DFT results

compound; symmetry; case; method; remark; result; experiment
tetragonal Ge1 O2 Pb1; P4/nmm; -; rev-vdW-DF2; -; mean atomic volume 18 Å^3/atom; -
monoclinic Al1 B2 N3; Cm; ε_biax = -2.4% in the (001) plane; LDA; -; mean atomic volume 9 Å^3/atom; -
tetragonal Co5 Ge2 Si3; P4/mmm; ε_biax = +2.25% in the (001) plane; r²SCAN; -; calculated energy band gap 0.0 eV; -
CrSBr; Pmmn; -; r²SCAN; -; net magnetic moment μ 1.0 Bohr magnetons per atom; saturation moment per atom 0.9167 μB (orthorhombic layered van der Waals, single crystal, in a saturating field, magnetization)
rhombohedral Ge1 Si1; R-3m; -; GGA-PBE; -; "shear modulus (VRH average) 55.04 GPa; modulus of elasticity (Hill average) 132.4 GPa; c11 154.9 GPa; c12 38.53 GPa; c13 29.65 GPa"; -
hexagonal Mo1 Pb2; P6222; -; GGA-PBE; -; lowest optical-branch frequency at the BZ center (negative for an imaginary mode) 44.08 cm^-1; -
cubic Mg1 Mn2 Se4; Fd-3m; in the ferromagnetic phase; GGA-PBE; doubtful; "density of states within about 0.4 eV of the Fermi energy 0.715 states/eV per atom; near-EF spin polarization -58.71 %"; -
SnMoO5; Amm2; -; GGA-PBEsol; -; "unit-cell parameter a 3.790 angstrom; b-axis length 3.783 angstrom; unit-cell edge length c 13.59 angstrom; theoretical density 5.022 g/cm^3; average nearest-neighbor distance ⟨dNN⟩ 1.889 angstrom"; -
Cd2 S1 Se1; -; freestanding sheet; GGA-PBE; -; ΔEf -0.4 eV/atom; -
rhombohedral Co1 Fe3; R-3m; +0.5% strain applied along the [11-20] axis; EAM (force field); -; mean atomic volume 12 Å^3/atom; -
rhombohedral Hg1 Pb1 Se1 Te1; R3m; -; revTPSS; -; hole conductivity effective mass (directional harmonic mean) 0.723 m0; -
monoclinic Pb5 S6 Sn5 Te4; Cm; ε_biax = +1.2% in the (100) plane; GGA-PBEsol; -; mean atomic volume 29 Å^3/atom; -
Ag2Ga2SSe3; P3m1; -; HSE; -; calculated energy band gap 0.0 eV; -
TiSiN2O; Cc; -1.2% biaxial strain in the (010) plane; B3LYP; -; calculated energy band gap 4.2 eV; -
monoclinic In1 N2 Y1; Cm; ε_biax = +1.2% in the (010) plane; GGA-PBEsol; -; me* 0.16 m0; -
orthorhombic Hf1 O4 W1; Pnc2; -; GGA-PBEsol; -; density of states within about 0.4 eV of the Fermi energy 0.572 states/eV per atom; -
CdHgSTe; P3m1; +2% biaxial strain in the (0001) plane; Stillinger-Weber (force field); -; mean atomic volume 30 Å^3/atom; -
hexagonal Ir1 Mn6 Pd1; P-6m2; -; MACE-MPA-0 (machine-learned potential); -; "shear modulus (VRH average) 79.30 GPa; modulus of elasticity (Hill average) 161.3 GPa; c11 206.4 GPa; c12 21.97 GPa; c13 -28.29 GPa; c33 168.9 GPa"; -
rhombohedral Cu3 Ni2; R-3m; +3% strain applied along the [0001] axis; GGA-PBEsol; -; "unit-cell parameter a 2.464 angstrom; unit-cell edge length c 31.46 angstrom; theoretical density 9.275 g/cm^3; average nearest-neighbor distance ⟨dNN⟩ 2.464 angstrom; min. Cu–1NN distance 2.464 angstrom; largest Cu–ligand distance in the first coordination shell 2.574 angstrom"; -
cubic Ba1 Ge1 Mg1; F-43m; -; GGA-PBEsol; doubtful: the gap is so narrow that the bands may be crossed or inverted; calculated energy band gap 0.0 eV; -
defect chalcopyrite zinc gallium sulfide; -; -; HSE06@PBE; -; calculated energy band gap 3.5 eV; -
rhombohedral Hf1 N4 Nb1 Zr2; R3m; -; r²SCAN; -; density of states within about 0.2 eV of the Fermi energy 0.348 states/eV per atom; -
trigonal Mo1 Nb1 S8 Ti2; P3m1; -; PBE+D3(BJ); -; density of states within about 0.4 eV of the Fermi energy 0.385 states/eV per atom; -
PbSiCSn; R3m; on the lattice of GeSiCSn; r2SCAN+rVV10; -; "average nearest-neighbor distance ⟨dNN⟩ 2.158 angstrom; average distance from the Pb site to its first coordination shell 2.677 angstrom"; -
orthorhombic Bi (elemental bismuth); Pmma; relaxed from Pmma; RPBE; -; mean Fermi speed 15.16 10⁵ m/s; -
trigonal S1 Se2 Zn3; P3m1; +1% strain applied along the [1-100] axis; PET-OMat-S+D3(BJ) (machine-learned potential); -; mean atomic volume 22 Å^3/atom; -
monoclinic In1 N4 Sc2 Y1; P2/m; -0.5% strain applied along the [001] axis; GGA-PBE; -; mean atomic volume 13 Å^3/atom; -
orthorhombic Mo1 N1 Ti1; F222; -; GGA-PBEsol; -; mean atomic volume 12 Å^3/atom; -
orthorhombic Cd2 In1 N1; Cmcm; -; r2SCAN+rVV10; doubtful: it includes the strain energy of another functional's geometry; ΔEf 0.3 eV/atom; -
elpasolite cesium lithium lanthanum chloride; Fm-3m; under an applied pressure of 1.5 GPa; HSE03; -; calculated energy band gap 6.1 eV; -
Sb2S3 (antimony(III) sulfide); -; freestanding sheet, uniaxial ε = +0.8% along the shortest lattice translation; GGA-PBE; -; "average nearest-neighbor distance ⟨dNN⟩ 2.720 angstrom; thickness between the outermost atoms 6.495 angstrom; min. S–1NN distance 2.673 angstrom; largest S–ligand distance in the first coordination shell 2.910 angstrom; in-plane strain perpendicular to the loading direction -0.222 %"; -
trigonal Cd2 Hg1 S2 Se1; P3m1; +1.6% biaxial (0001) strain at constant perpendicular cell length; GGA-PBE; -; "average nearest-neighbor distance ⟨dNN⟩ 2.620 angstrom; min. S–1NN distance 2.590 angstrom; largest S–ligand distance in the first coordination shell 2.619 angstrom"; -